Simulation summary

SiGe [P3m1]; DFT-LDA; volume: 20.6 Å³/atom
InF3 [#167]; GGA-PBE; volume: 16.2 Å³/atom; vs experiment: volume 15.19 Å³/atom (diffraction)